Computed values

crystal; symmetry; functional; result; experimental value
GaAlO3; R-3; evGW0 from r2SCAN; minimum direct band gap (evGW0) 7.55 eV; GaAlO3 (alloy, R-3c): band gap 6.45 eV (film, XPS energy-loss onset)
wadeite-type Rb2HfSi3O9(10-10) surface; -; r2SCAN; surface energy 0.86 J/m²; -
TlSc(AsO4)2; I-4m2; r2SCAN+rVV10; net magnetic moment μ 0.00 Bohr magnetons per atom; -
ThCu4Zn; F-43m; LDA; "shear modulus 39 GPa; modulus of elasticity in tension 107 GPa"; -